Simulation summary

[PET-OMAD-S (machine-learned potential)] WMo (Ama2), +3.6% biaxial strain in the (010) plane: volume = 16.3 Å³/atom
[DFT (r2SCAN)] yttrium niobate (P-4m2): volume = 11.5 Å³/atom; vs experiment: YNbO4 (C2/c): volume = 12.36 Å³/atom (diffraction)
[DFT (LDA)] AlMg (R-3m): volume = 18.5 Å³/atom
[BLYP] RhO2 (I41/amd): volume = 12.7 Å³/atom
[DFT-PBEsol] technetium mononitride (Pm-3m), at 1.5 GPa: volume = 10.6 Å³/atom
[DFT (LDA)] gray arsenic: volume = 20.5 Å³/atom; vs experiment: volume = 21.30 Å³/atom (4 K, diffraction)
[GFN1-xTB (tight binding)] ordered GaP0.2As0.8 (R3m), -1% (0001) biaxial strain: volume = 23.4 Å³/atom
[DFT-PBEsol] rock-salt strontium selenide (Fm-3m), +1% (001) biaxial strain: volume = 30.2 Å³/atom; vs experiment: unstrained SrSe (Fm-3m): volume = 30.23 Å³/atom (diffraction)
[PET-OMat-S (machine-learned potential)] GeSiSb2O (Cc), +1% uniaxial strain parallel to [001]: volume = 25.9 Å³/atom
[DFT-PBEsol] Ni2LaCaS6 (Fm-3m): volume = 17.9 Å³/atom
[r2SCAN+D3(BJ)] ordered In0.5Ga0.5N (R-3m): volume = 10.9 Å³/atom
[rigid-ion Morse (force field)] SnSiGeO6 (P2): volume = 18.0 Å³/atom